Computed values

1. TiHfCN (space group P4/mmm): SevenNet-l3i5 (machine-learned potential) bulk elastic modulus 267 GPa
2. LiAgAl2Si2 (space group P-3m1): PBE V/N 17.8 Å3/atom
3. Zn5S2SeTe2 (space group C222_1): PBE volumetric mass density 4.942 g/cm^3, mean distance to the closest neighbouring atom 2.478 Å, a 5.822 Å, b-axis length 28.76 Å, lattice parameter c 5.822 Å
4. Zn5S2Se3 (space group I-4m2), +1.5% (100) biaxial strain, out-of-plane dimension fixed: Stillinger-Weber (force field) E_strain 5.433 meV per atom, average of the two in-plane principal stresses (tension taken as positive) 2.618 GPa
5. LaYAl2O6 (space group Pm): SevenNet-l3i5 (machine-learned potential) heat of formation -3.05 eV/atom
6. hexagonal close-packed V: MACE-MPA-0 (machine-learned potential) (remark: without LO-TO splitting) highest phonon wavenumber at q = 0 (without LO–TO splitting) 281 cm-1
7. monoclinic Nb6C5: PBEsol V/N 11.9 Å3/atom; vs observed: volume = 12.00 Å³/atom (diffraction)
8. Cs2S (space group P6_3/mmc), in the unit cell of Rb2S: PBEsol theoretical smallest valence-to-conduction band gap at the same k-point 2.455 eV
9. In3GaSe3S, sheet, +2.4% biaxial strain in its plane: r2SCAN (remark: doubtful) E_vac − E_VBM 6.09 eV
10. KAg2AsO4 (space group I-42m): PBEsol a 5.889 Å, lattice parameter c 6.931 Å, volumetric mass density 5.440 g/cm^3, mean distance to the closest neighbouring atom 2.008 Å; vs observed: a = 5.903, c = 7.082 Å (293 K, diffraction)
11. 2H-AlP: PET-MAD-S 1.6+D3(BJ) (machine-learned potential) lowest q = 0 optical phonon frequency ν_opt (minus sign if imaginary) 112.2 cm-1
12. monoclinic InSe (space group C2/m), +3.6% biaxial strain in the (001) plane, other dimensions held: PBE+D3(BJ) theoretical smallest valence-to-conduction band gap at the same k-point 0.908 eV; vs observed: unstrained InSe (rhombohedral, R3m): smallest direct gap = 1.35 eV
13. LiBaGaF6 (space group P-31c), under uniaxial strain of +1% in the [0001] direction: PBE E_strain 0.190 meV per atom, longitudinal stress in uniaxial tension (+) or compression (−) 0.585 GPa
14. SrCa6Cd (space group P4/mmm): LDA heat of formation -0.06 eV/atom
15. AuAgTe4 (space group P2/c): r2SCAN V/N 29.4 Å3/atom; vs observed: volume = 27.76 Å³/atom (diffraction)
16. calcite-type AlBO3 (space group R-3c): r2SCAN V/N 7.9 Å3/atom; vs observed: volume = 7.91 Å³/atom (diffraction)